Relaxed structures from a DFT study of interstitial Cu in InSb (F-43m)

They can include metastable forms and reference structures, such as a clean host or a free molecule. Learned potentials proposed many of the starting structures, and made any amorphous part.

A periodic cell (CuIn27Sb27, atomic moments summing to 0.5 μB), relaxed in r2SCAN+rVV10 with forces of up to 0.13 eV/Å left:
55
Lattice="9.7811 0 -9.7811 0 9.7811 -9.7811 9.7811 9.7811 0" pbc="T T T"
In 9.831 9.811 -19.519
In 13.095 13.116 -19.491
In 16.357 16.364 -19.519
Sb 11.453 11.465 -17.901
Sb 17.992 17.972 -17.878
Sb 14.727 14.733 -17.831
In 13.09 9.862 -16.255
In 9.861 13.116 -16.264
Cu 14.232 14.238 -15.096
Sb 18.063 14.63 -14.702
Sb 14.678 18.081 -14.67
Sb 11.457 8.198 -14.649
Sb 8.211 11.48 -14.643
Sb 14.711 11.526 -14.627
Sb 11.521 14.725 -14.623
In 15.881 15.86 -13.444
In 13.065 6.543 -13.02
In 9.622 9.622 -13.046
In 16.349 9.83 -13
In 6.558 13.086 -13.014
In 9.84 16.365 -12.99
In 12.959 12.968 -12.869
Sb 7.848 7.871 -11.708
Sb 11.444 4.932 -11.369
Sb 14.699 8.181 -11.391
Sb 11.269 11.27 -11.414
Sb 17.984 11.446 -11.363
Sb 4.934 11.479 -11.358
Sb 8.188 14.718 -11.384
Sb 11.477 17.973 -11.354
Sb 14.617 14.604 -11.28
In 9.637 6.568 -9.927
In 6.524 9.629 -9.929
In 13.027 9.782 -9.775
In 9.771 13.008 -9.78
In 6.567 3.252 -9.701
In 3.269 6.537 -9.686
Sb 11.311 8.139 -8.25
Sb 8.134 11.288 -8.27
Sb 8.192 4.931 -8.122
Sb 4.913 8.197 -8.107
Sb 14.661 11.406 -8.143
Sb 11.413 14.635 -8.146
In 6.689 12.999 -6.576
In 6.587 0.091 -6.511
In 3.288 3.272 -6.495
In 0.094 6.542 -6.512
In 6.543 6.543 -6.498
In 13.033 6.707 -6.54
In 9.787 9.785 -6.539
Sb 4.912 4.914 -4.87
Sb 8.177 8.177 -4.864
Sb 11.421 11.407 -4.903
In 3.278 0.094 -3.2
In 0.084 3.255 -3.215
